Calculated properties

r2SCAN+rVV10 run on Ra4Bi2O in I4mm finished: net magnetic moment μ = 0.00 μ_B/atom
r2SCAN+rVV10 run on Sc2MgO in R-3m finished: volume per atom = 17.1 Å³/atom
DFT (r2SCAN) run on Ho4BBr5 in C2/m finished: electrical resistivity due to phonon scattering at 300 K in the direction of highest conductivity, calculated with r²SCAN = 40.24 μΩ·cm
Boltzmann equation in r2SCAN run on HoAlO3 (holmium aluminate) in Pnma finished: coherence fraction κ_C/(κ_P + κ_C) at 300 K from r2SCAN BTE calculations = 4.74 %, lattice thermal conductivity anisotropy κ_max/κ_min at 300 K (r2SCAN) = 1.26, lowest directional κ_L at 300 K (r2SCAN) = 10.0 W/(m K), mean phonon Γ/ω (r2SCAN, 300 K) = 1.5 %, direction-averaged lattice contribution to the thermal conductivity at 300 K from Boltzmann transport theory at the r2SCAN level = 11.53 W/(m K)
DFT (r2SCAN) run on SrMn4O8 in C2/m finished: ΔH_f = -2.26 eV/atom
DFT (r2SCAN) run on Mg3OsO6 in R-3, (3-1-21)-oriented surface finished: surface energy = 1.29 J/m²
DFT (r2SCAN) run on Tb5Ru2Te2 in Cmcm finished: modulus of elasticity in shear = 23 GPa, Young's modulus of elasticity = 62 GPa
r2SCAN, harmonic run on antiperovskite Ca3GeN finished: ω_max (r2SCAN) = 424 cm-1, lowest cell-doubling phonon frequency (r2SCAN, negative if imaginary) = 42 cm-1, first phonon band gap edge ratio from r2SCAN (upper/lower, 1 when there is no gap) = 1, RMS displacement of Ge along one axis at 0 K (r2SCAN) = 0.0509 Å, Ge phonon band center from r2SCAN = 93 cm-1, germanium mean force constant ⟨F⟩ calculated with r2SCAN = 39 N/m
r2SCAN+rVV10 run on magnesium metagermanate ilmenite finished: calculated E_g = 4.89 eV; vs experiment: MgGeO3 (Pbca): optical gap 5.68 eV (polycrystal, 295 K, diffuse reflectance)
DFT (r2SCAN) run on CaAu2 in Imma, (031) surface finished: surface energy = 0.86 J/m²
r2SCAN, harmonic run on Ba2Ta2O7 in Cmcm finished: r2SCAN frequency of the lowest optical mode at Γ (negative values denote imaginary frequencies) = 20 cm-1, highest optical phonon frequency at the Gamma point calculated with r2SCAN without LO/TO splitting = 866 cm-1, lowest cell-doubling phonon frequency (r2SCAN, negative if imaginary) = 17 cm-1, wavenumber of the largest imaginary mode at the r²SCAN level (written as negative, 0 if absent) = 0 cm-1, ω_max (r2SCAN) = 873 cm-1, average phonon frequency (r2SCAN) = 319 cm-1
DFT (r2SCAN) run on CaNi4Cu8 in I4/mmm finished: calculated E_g = 0.00 eV